Computed values

the TiSnO₄(010) surface (No. 65) (thickness t = 13.3 Å) was studied in DFT-LDA, where its ionisation energy equals 7.62 eV.
the β-Ge₃N₄(0001) surface (No. 176) (thickness t = 7.8 Å) was studied in r2SCAN meta-GGA, where its ionisation energy equals 6.16 eV.
Within PBE+D3(BJ), an isolated sheet of BiSb₃Te₆ (No. 8) (1 monolayer) is found to have an ionisation energy of 5.02 eV.
A sheet of Sb2SeTe2 (R3m) (2 layers) was studied in PBE+D4 (remark: doubtful), where its ionisation energy equals 5.29 eV.
Within DFT (PBEsol), the Mg₂Pt₃O₈(0001) surface (No. 166) (thickness t = 9.7 Å) is found to have an ionisation energy of 7.06 eV.
Within HSE06+D3(BJ), an isolated sheet of 4H-SnS₂ (2L) is found to have an ionisation energy of 7.30 eV. When SnS2 (P-3m1) is measured, the ionisation energy is 6.44 eV (single crystal, 300 K, slight surface contamination, possible band bending, XPS).
Within DFT (PBE), the R-Nb₂O₅(100) surface (thickness t = 6.5 Å) is found to have an ionisation energy of 5.86 eV. In experiments on Nb2O5 (phase not stated), the ionisation energy is 7.79 eV.
Within HSE03, the Ta₂O₅(010) surface (No. 65) (thickness t = 13.0 Å) is found to have an ionisation energy of 6.47 eV.
A sheet of In2SSe2 (Cm) (2 layers) was studied in PBE+D3(BJ) (remark: doubtful), where its ionisation energy equals 6.23 eV.
the monoclinic HfO₂(001) surface (thickness t = 7.9 Å) was studied in HSE06+D3(BJ), where its ionisation energy equals 8.21 eV.
An isolated sheet of α-SnSe (No. 62) (4L) was studied in rev-vdW-DF2, where its ionisation energy equals 4.54 eV. When SnSe (orthorhombic (GeS-type, Pnma)) is measured, the ionisation energy is 4.92 eV ((100) face, XPS secondary cut-off).
the CsKSe(110) surface (No. 216) (thickness t = 5.7 Å) was studied in DFT (PBEsol), where its ionisation energy equals 3.19 eV.